First-principles data

PBE+rVV10L run on Cd2 Mo1 O8 W1 (P2, no. 3), [001] axis strained uniaxially by +2.4% finished: mean atomic volume = 13 Å^3/atom
MACE-MPA-0 (machine-learned potential) run on Ca2TeSe (P4mm), P4mm order with 33% unlike pairs finished: mean atomic volume = 30 Å^3/atom
DFT (r2SCAN) run on O6 Sr2 Ti1 Zr1 (I4/m, no. 87), [001] axis strained uniaxially by +1% finished: lowest ω_opt(Γ) (< 0 if imaginary) = 38.40 cm^-1, average ε_∞ = 4.848, orientationally averaged refractive index in the long-wavelength limit = 2.202, n_e − n_o = 0.007
DFT (r2SCAN) run on Rb2PtI6 (Fm-3m) finished: cell length a = 11.38 Å, ρ = 5.089 g/cm³, mean nearest-neighbour (NN) spacing = 2.989 Å, shortest Rb nearest-neighbour distance = 4.024 Å, first-shell Rb bond distance (max.) = 4.024 Å; vs measured: a = 11.217 Å (diffraction)
PBE+U run on Ba1 Cl4 Eu3 F4 (P4mm, no. 99) finished: mean atomic volume = 21 Å^3/atom
optB88-vdW run on S2 Ti1 (P3̄m1, no. 164), [11̄00] axis strained uniaxially by +2.4% finished: lowest ω_opt(Γ) (< 0 if imaginary) = 118.0 cm^-1
DFT (r2SCAN) run on Mo2 Ta1 W2 (C2/m, no. 12), (001) biaxial strain, ε = +0.8% finished: density of electronic states g(E) within roughly 0.2 eV on either side of the Fermi level = 0.411 states/eV per atom, ΔE vs. the undeformed cell = 2.602 meV/atom, half-trace of the in-plane stress tensor (compression negative) = 3.318 GPa
DFT (LDA) run on TiMoS4 (P-6m2), -1.5% biaxial strain in the (0001) plane finished: calculated electronic band gap = 0.0 eV
DFT-PBEsol run on Cu1 Ni1 V1 (Imm2, no. 44), [001] axis strained uniaxially by +1.5% finished: cell length a = 2.509 Å, lattice parameter b = 3.587 Å, lattice constant c = 7.632 Å, ρ = 8.374 g/cm³, mean nearest-neighbour (NN) spacing = 2.505 Å, shortest Ni nearest-neighbour distance = 2.509 Å
DFT-PBEsol run on Fe2 Ni3 (I4/mmm, no. 139) finished: density of electronic states g(E) within roughly 0.2 eV on either side of the Fermi level = 1.005 states/eV per atom, spin polarization near the Fermi level = -68.99 %, maximum site-projected spin moment = 2.876 μB
revTPSS run on Nb1 O2 (I4₁/a, no. 88) (remark: doubtful: it includes the strain energy of another functional's geometry) finished: ΔH_f = -2.5 eV per atom; vs measured: Nb1 O2 (tetragonal, I41/a): formation enthalpy -807 kJ/mol (298 K)
DFT-PBEsol run on C3 Mo1 W2 (P6̄m2, no. 187) finished: calculated electronic band gap = 0.0 eV